## SnSSe, nanosheet
HSE06 hybrid DFT results
theoretical lowest direct bandgap: 2.226 eV

## Zr2GeSiO8 (space group I-4)
HSE06@PBE results
theoretical lowest direct bandgap: 6.371 eV

## β-NaFeO2-type zinc germanium nitride
DFT-LDA results
theoretical lowest direct bandgap: 2.129 eV
experiment: band gap = 3.4 eV (beta-NaFeO2-type orthorhombic, powder, UV-vis diffuse reflectance)

## Ba3HfTi2O9 (space group P4/mmm), +6.75% shear strain between [100] and [001]
HSE06 hybrid DFT results
theoretical lowest direct bandgap: 3.006 eV

## antifluorite lithium oxide, at 1.5 GPa
GW (G0W0@PBEsol) results
theoretical lowest direct bandgap: 8.088 eV

## WSSe (space group P-3m1), +1.5% uniaxial strain along [11-20], other dimensions held
RPBE results
theoretical lowest direct bandgap: 1.617 eV
experiment: WSSe (alloy, P63/mmc): optical gap = 1.77 eV (1 layer, micro-photoluminescence peak)

## PbSi2C3 (space group P3m1), at 3 GPa
GW (G0W0@PBE) results
theoretical lowest direct bandgap: 2.117 eV

## MoSeTe (space group P-6m2), +0.75% biaxial strain in the (0001) plane
HSE06 hybrid DFT results
theoretical lowest direct bandgap: 1.442 eV

## TaNbO5 (space group Cmcm)
HSE06@PBE results
theoretical lowest direct bandgap: 3.146 eV

## VReS4, nanosheet, +1.5% uniaxial strain along a shortest lattice vector
HSE06 hybrid DFT results
theoretical lowest direct bandgap: 1.793 eV

## HfZr3O8 (space group I-42m), -1.5% biaxial strain in the (110) plane
r2SCAN meta-GGA results
theoretical lowest direct bandgap: 4.665 eV

## Mg3ZnO4 (space group Pm-3m), -1% biaxial strain in the (001) plane
GW (G0W0@PBE) results
theoretical lowest direct bandgap: 5.247 eV